DFT results

AgSiF6 (P-1) by vdW-DF-cx → atomic volume 11.9 Å3/atom
D022 titanium trialuminide by DFT (LDA) → atomic volume 15.2 Å3/atom
Nb3BC (Pmc21) by DFT-PBEsol → atomic volume 12.0 Å3/atom
KNa3In4Te8 (P422, No. 89) by DFT-PBEsol → atomic volume 30.9 Å3/atom
TiCuAl3 (P3m1, No. 156) by PET-OMat-S (machine-learned potential) → atomic volume 16.6 Å3/atom
thallium arsenic selenide (R3m, No. 160) by DFT-PBEsol → atomic volume 27.6 Å3/atom [measured: volume = 28.50 Å³/atom (diffraction)]
BeSiP2 (R3m) by DFT-PBEsol → atomic volume 16.5 Å3/atom
NiCuSb2 (P-3m1, No. 164) by DFT-r2SCAN → atomic volume 18.3 Å3/atom [measured: volume = 18.26 Å³/atom (diffraction)]
Ga3AsP2 (P4mm, No. 99) by GFN1-xTB (tight binding) → atomic volume 19.6 Å3/atom
LiBaGaP2 (I-4m2, No. 119) by DFT-PBEsol → atomic volume 20.5 Å3/atom
InAlN2 (P3m1, No. 156) by DFT (LDA) → atomic volume 12.6 Å3/atom
TaGe2 (P6222) by MACE-MPA-0 (machine-learned potential) → atomic volume 16.2 Å3/atom [measured: volume = 15.79 Å³/atom (diffraction)]
Al2PAs (R3m) by PET-OMat-S (machine-learned potential) → atomic volume 22.2 Å3/atom
thenardite (sodium sulphate) (Fddd, No. 70) by DFT-PBE → atomic volume 13.1 Å3/atom [measured: volume = 12.67 Å³/atom (diffraction)]
Ag2CdSn (P2_1/m, No. 11) by PET-MAD-S 1.6 (machine-learned potential) → atomic volume 20.1 Å3/atom
2H-vanadium ditelluride by rev-vdW-DF2 → atomic volume 25.1 Å3/atom [measured: VTe2 (C2/m): volume = 24.47 Å³/atom (diffraction)]